We ran MACE-MPA-0 (machine-learned potential) on cubic BaZrO3 (Pm-3m) and found that its volume is 15.4 Å³/atom. Experimentally, BaZrO3 (Pm-3m) has a volume of 14.73 Å³/atom (diffraction).

We ran PBE on Ni₄Si₃Ge (Pm) and found that its formation energy is -0.45 eV/atom.

We ran PET-MAD-S 1.6 (machine-learned potential) on In₂Ga₄AsPSb₄ (P3m1) (superlattice with 1/1 periodicity) and found that its formation energy is -0.29 eV/atom.

When Pb2Sn2S2TeSe (Pmm2) (1 + 1 superlattice) is calculated with PBE, the volume is 30.0 Å³/atom.

We ran Stillinger-Weber (force field) on CdHgSe₂ (P3m1) (superlattice with 3/3 periodicity) and found that its volume is 27.9 Å³/atom.

When rhodium germanide (Pnma) is calculated with RPBE, the density of states within about 0.4 eV of the Fermi level is 0.440 states/eV per atom.

We ran PBE on In₄AlGaSb₆ (P3m1) (superlattice with 2/2 periodicity) and found that its theoretical band gap is 0.00 eV.

When HfNbVTiSi8 (Cm) (1 + 1 superlattice) is calculated with PBEsol, the volume is 14.3 Å³/atom.

When Sn₂Ge₂SeSTe₂ (Pm) (superlattice with 1/1 periodicity) is calculated with rev-vdW-DF2, the mean electron effective mass is 0.35 m_e.

We ran PBEsol on CdHgZn₂Se₂Te₂ (Pc) (superlattice with 2/2 periodicity) and found that its mean distance from Hg to its 4 nearest neighbours is 2.695 Å and its mean distance from Cd to its 4 nearest neighbours is 2.678 Å.

We ran PBEsol on Sc₂Ag₄MgAl (P4/nmm) (superlattice with 2/2 periodicity) and found that its density is 6.674 g/cm³, its mean distance to the nearest neighbour is 2.830 Å, its lattice constant a is 4.639 Å, its lattice constant c is 13.24 Å, its mean distance from Al to its 8 nearest neighbours is 2.821 Å and its mean distance from Mg to its 8 nearest neighbours is 2.879 Å.

When GdScO3 (P-3m1) (2 + 2 superlattice) is calculated with PBE, the hole mass (harmonic mean over directions) is 1.187 m_e and the largest spin moment on one atom is 6.741 μB.